crystal  symmetry  method  remark  result  experimental value
C10O10Tc2  C2/c  r2SCAN+rVV10  -  a-axis length 17.36 Å; length of lattice vector b 6.809 Å; lattice parameter c 14.19 Å; density 2.326 g/cm^3; average distance from each atom to its closest neighbor 1.214 Å; lattice angle β of the conventional cell 125.9 deg  -
orthorhombic Lu$_3$ZrAs$_4$  #65  DFT-r2SCAN  -  bulk elastic modulus 96 GPa  -
triclinic C$_5$H$_{13}$N$_3$O$_3$  #2  rVV10  doubtful: the cell isn't fully relaxed  cell volume per atom 8.8 Å3/atom  volume 9.02 Å³/atom (120 K, diffraction)
triclinic CoRh$_3$Sb$_4$P$_4$  #1  DFT-PBEsol  doubtful  direction-averaged hole mass m$_h$ (harmonic mean) 0.393 mₑ  -